Simulation summary

cubic Laves phase Mo2Zr / r2SCAN / B_0: 196 GPa; vs measured: bulk modulus = 200.4 GPa
Ca4LaO10B3 (Cm) / r2SCAN / B_0: 103 GPa
matlockite-type SrClF (P4/nmm) / PBE+D3 / B_0: 52 GPa; vs measured: bulk modulus = 53.7 GPa
OsNaO3 (Pnma) / LAK / B_0: 172 GPa; vs measured: bulk modulus = 152 GPa (orthorhombic perovskite, synchrotron XRD compression to 41 GPa)
alpha-Mn2SiO4 / PET-OMat, Reuss's bound at 300 K, on a structure that the potential relaxed and DFT didn't / B_0: 108 GPa; vs measured: bulk modulus = 128 GPa (300 K, isothermal, isotropic average)
NbSe3 (P21/m) / rev-vdW-DF2, Reuss's bound, as under hydrostatic pressure / B_0: 41 GPa
bcc Ta / r²SCAN+D3 / B_0: 209 GPa; vs measured: bulk modulus = 196.3 GPa (bcc, polycrystal, 298 K)
Be3Al2Si6O18 (P6/mcc) / optB88-vdW / B_0: 174 GPa; vs measured: bulk modulus = 176 GPa (beryl, single crystal, 298 K, adiabatic)
perovskite TiYO3 / r²SCANh / B_0: 196 GPa; vs measured: bulk modulus = 163 GPa (GdFeO3-type perovskite, isothermal, from high-pressure compression)
clausthalite (PbSe) / revPBE / B_0: 43 GPa; vs measured: bulk modulus = 54 GPa (cubic, from single-crystal elastic constants)
tetragonal GeO2 / vdW-DF3-opt2 / B_0: 222 GPa; vs measured: bulk modulus = 250 GPa (rutile type)
fluorite-type SrCl2 / revPBE / B_0: 29 GPa; vs measured: bulk modulus = 33.5 GPa (fluorite, 300 K, adiabatic, from single-crystal constants, pulse ultrasonic elastic constants)
CsCl-type CsI (Pm-3m) / revPBE / B_0: 7 GPa; vs measured: bulk modulus = 12.4 GPa (298 K, adiabatic)
rock-salt YbSe / revTPSS / B_0: 60 GPa; vs measured: bulk modulus = 61 GPa (298 K)
YbTe (Fm-3m) / revPBE+D3 / B_0: 44 GPa; vs measured: bulk modulus = 46 GPa
rock-salt EuTe (Fm-3m) / r²SCAN0 / B_0: 36 GPa; vs measured: bulk modulus = 40 GPa (high-pressure compression)
AlB2-type TaB2 (P6/mmm) / r²SCAN+D3 / B_0: 325 GPa; vs measured: bulk modulus = 336.3 GPa (AlB2-type hexagonal, powder, equation of state from high-pressure X-ray diffraction)
B2 ZnCu / PBE+D3 / B_0: 136 GPa; vs measured: bulk modulus = 116 GPa
rock-salt HfC (Fm-3m) / HSE06+D3 / B_0: 261 GPa; vs measured: bulk modulus = 241 GPa (298 K)
gillespite (FeBaSi4O10) / vdW-DF2 / B_0: 82 GPa; vs measured: bulk modulus = 62 GPa (gillespite I (tetragonal), single crystal, isothermal, static compression)
CaB6 (Pm-3m) / r²SCANh / B_0: 157 GPa; vs measured: bulk modulus = 170 GPa (powder, synchrotron XRD in a diamond anvil cell at room temperature)
MgAgAs-type SnNiHf / OFR2 / B_0: 139 GPa
ZnTe (F-43m) / HSE06 / B_0: 47 GPa; vs measured: bulk modulus = 51 GPa (zincblende)
B4C (Cm) / HSE06 / B_0: 252 GPa; vs measured: B4C (rhombohedral, R-3m): bulk modulus = 254 GPa (298 K)
Ti2Yb2O7 (Fd-3m) / B3LYP / B_0: 201 GPa; vs measured: bulk modulus = 219 GPa (high-pressure X-ray diffraction)
rutile FeF2 (P42/mnm) / revPBE / B_0: 84 GPa; vs measured: bulk modulus = 101 GPa (rutile, ultrasonic)
PbF2 (Fm-3m) / HSE06 / B_0: 71 GPa; vs measured: bulk modulus = 60.17 GPa (fluorite, 298 K, adiabatic, from single-crystal elastic constants, resonance)
andradite garnet Fe2Ca3Si3O12 / r²SCAN+rVV10 / B_0: 159 GPa; vs measured: bulk modulus = 157 GPa (andradite, garnet, single crystal, 298 K, adiabatic, 96 mol% andradite)
PbBrF (P4/nmm) / SCAN / B_0: 40 GPa
CdSiP2 (I-42d) / PBEsol, Reuss's bound at 300 K, on the crystal relaxed again in that / B_0: 81 GPa; vs measured: bulk modulus = 97 GPa (chalcopyrite)
fcc Ag / rVV10 / B_0: 93 GPa; vs measured: bulk modulus = 100 GPa (approximate value)
Bi2Pb3S6 (Cmcm) / revTPSS / B_0: 52 GPa